According to rigid-ion Morse (force field), MnO (space group R-3m) (biaxial ε_∥ = -2.4%, (0001) plane) has a largest normal-mode wavenumber at the simulation cell's Brillouin-zone center of 629.9 1/cm. At the PET-OMat-S (machine-learned potential) level, Ir₂Pd₃RuSi₃ (space group Imm2) shows a largest normal-mode wavenumber at the simulation cell's Brillouin-zone center of 399.8 1/cm and a ΔE vs. Amm2 order of 2.599 meV/atom. At the MACE-MPA-0 (machine-learned potential) level, Cr₂SrO₅ (space group P2₁/m) (remark: doubtful: it relaxed to a cell whose proportions differ from the given one's by over 8%) shows a largest normal-mode wavenumber at the simulation cell's Brillouin-zone center of 736.1 1/cm. According to rev-vdW-DF2, rock-salt ZnO (space group Fm-3m) has a largest normal-mode wavenumber at the simulation cell's Brillouin-zone center of 468.8 1/cm. At the MACE-MPA-0 (machine-learned potential) level, L12 Ga₃Lu (at the lattice parameters of UGa₃) shows a largest normal-mode wavenumber at the simulation cell's Brillouin-zone center of 151.8 1/cm. According to PET-OMat-S (machine-learned potential), Sc2YAlN4 (space group Cmm2) has a largest normal-mode wavenumber at the simulation cell's Brillouin-zone center of 645.2 1/cm and a ΔE vs. P4mm order of -32.76 meV/atom. According to PET-OMAD-S (machine-learned potential), Ru₂ScZr₂Mg (space group I4/mmm) has a largest normal-mode wavenumber at the simulation cell's Brillouin-zone center of 275.3 1/cm and a ΔE vs. I4mm order of -9.003 meV/atom. According to PET-MAD-S 1.6 (machine-learned potential), TlInCuCl2Br2 (space group Cmmm) has a largest normal-mode wavenumber at the simulation cell's Brillouin-zone center of 275.5 1/cm and a ΔE vs. Cmcm order of -0.660 meV/atom. At the PET-OMat-S (machine-learned potential) level, RuCrMo₂N₄ (space group P-3m1) (P-3m1-ordered, unlike-pair fraction 9%) shows a largest normal-mode wavenumber at the simulation cell's Brillouin-zone center of 591.8 1/cm and an E − E(P-3m1 order, 18% unlike pairs) of 92.44 meV/atom. According to PBEsol, Al₃Np (space group Pm-3m) has a largest normal-mode wavenumber at the simulation cell's Brillouin-zone center of 305.9 1/cm and a largest single-site spin moment (m_max) of 3.498 Bohr magnetons. When it is measured, the ordered moment is 1.3 μB (for Np, roughly, at a low temperature, by neutron diffraction and Mössbauer spectroscopy, on a polycrystal). According to SevenNet-l3i5 (machine-learned potential), ScPb2TaO6 (space group P4/mcc) has a largest normal-mode wavenumber at the simulation cell's Brillouin-zone center of 779.8 1/cm and a ΔE vs. I4/m order of 18.75 meV/atom. According to PET-MAD-S 1.6 (machine-learned potential), Zn₂SnCd₂Te₅ (space group Cm) (Cm-ordered, unlike-pair fraction 53%) has a largest normal-mode wavenumber at the simulation cell's Brillouin-zone center of 180.6 1/cm and a ΔE vs. Imm2 order of -1.637 meV/atom. According to PET-OMat-S (machine-learned potential), CuC₂N₃ (space group Pnma) (remark: doubtful: it relaxed to a cell whose proportions differ from the given one's by over 8%) has a largest normal-mode wavenumber at the simulation cell's Brillouin-zone center of 2319 1/cm. At the PET-OMat-S (machine-learned potential) level, LaMn2Al5 (space group I4/mmm) shows a largest normal-mode wavenumber at the simulation cell's Brillouin-zone center of 301.9 1/cm. According to PET-OMat-S (machine-learned potential), SnAg₄Mn (space group R3m) has a largest normal-mode wavenumber at the simulation cell's Brillouin-zone center of 247.1 1/cm. At the SevenNet-l3i5 (machine-learned potential) level, Ag3VSe4 (space group Imm2) (remark: doubtful: it relaxed to a cell whose proportions differ from the given one's by over 8%) shows a largest normal-mode wavenumber at the simulation cell's Brillouin-zone center of 307.0 1/cm and a ΔE vs. P-43m order of 110.5 meV/atom.